DFT results

Q: What does PBEsol give for In2AsP (P-4m2) (-2.4% biaxial strain in the (001) plane)?
A: The out-of-plane strain ε⊥ for the (001) orientation is 2.620 %.

Task: estimate the MACE-MPA-0 (machine-learned potential) result for Ge₃Sn₃N₈ (#6).
Answer: isotropic shear modulus μ (Hill approximation) 41.08 GPa, VRH Young's modulus 111.2 GPa, VRH Poisson's ratio 0.353, hardness (Vickers, empirical estimate) 6.203 GPa, polycrystalline longitudinal sound velocity 5.752 km/s and polycrystalline transverse sound velocity 2.740 km/s

Q: What does GFN1-xTB (tight binding) give for ReW₂NbS₈ (#25) (remark: doubtful: it relaxed to a cell whose proportions differ from the given one's by over 8%)?
A: The compression modulus is 51 GPa.

Task: estimate the PBE+U result for Nb₂MnBa₃O₉ (#164).
Answer: largest on-site spin moment 4.590 Bohr magnetons
As measured, it has an ordered moment of 4.91 μB (for Mn, 1.5 K, neutron powder diffraction).

Task: estimate the PBE result for Mo₂TiHfSi₄ (#6).
Answer: computed band gap Eg 0.0 eV

Q: What does GFN1-xTB (tight binding) give for Ge9Si (Imm2)?
A: The isotropic shear modulus μ (Hill approximation) is 33.75 GPa and the VRH Young's modulus is 87.06 GPa.

Task: estimate the EAM (force field) result for hexagonal Mg2Ni (P6222) (remark: doubtful: it relaxed to a cell whose proportions differ from the given one's by over 8%).
Answer: volume per atom 19 Å^3/atom
As measured, it has a volume of 17.25 Å³/atom (diffraction).

Task: estimate the SevenNet-l3i5 (machine-learned potential) result for Sr2PbSnO6 (P4/mmm) (remark: without LO-TO splitting).
Answer: highest-frequency Γ mode without LO–TO splitting 663 cm^-1

Task: estimate the SevenNet-l3i5 (machine-learned potential) result for TiMo6 (Fmmm) (remark: without LO-TO splitting).
Answer: highest-frequency Γ mode without LO–TO splitting 233 cm^-1

Q: What does GW (G₀W₀@PBE) give for SrPbF₄ (#166)?
A: The computed band gap Eg is 7.0 eV.

Q: What does PBE give for GeSi3O8 (P312) (P312 order with 50% unlike pairs) (remark: doubtful: it includes the strain energy of another functional's geometry)?
A: The formation energy is -2.5 eV atom⁻¹.

Q: What does vdW-DF give for CuAu-I ordered GaInAs₂ (#115)?
A: The volume per atom is 29 Å^3/atom.

Q: What does PBE give for Ta2VNbO10 (Amm2) (at 15 GPa) (remark: doubtful)?
A: The hole effective mass (harmonic mean over directions) is 1.203 m_e.

Q: What does PBE+D3(BJ) give for CrB-type CaSi?
A: The formation energy is -0.6 eV atom⁻¹.
In the lab, CaSi (Cmcm) shows a formation enthalpy of -99.21 kJ/mol (powder, 298 K, Knudsen effusion mass spectrometry and microbalance).

Task: estimate the PET-MAD-S 1.6 (machine-learned potential) result for CuPt-ordered GaInSb₂ (#160).
Answer: energy relative to the R-3m phase -233.6 meV atom⁻¹

Q: What does PET-OMat-S+D3(BJ) (machine-learned potential) give for Al₂PAs (#156)?
A: The isotropic shear modulus μ (Hill approximation) is 42.16 GPa, the VRH Young's modulus is 107.6 GPa, the second-order elastic constant C11 is 141.5 GPa, the second-order elastic constant C12 is 58.02 GPa, the second-order elastic constant C13 is 38.92 GPa and the second-order elastic constant C33 is 164.4 GPa.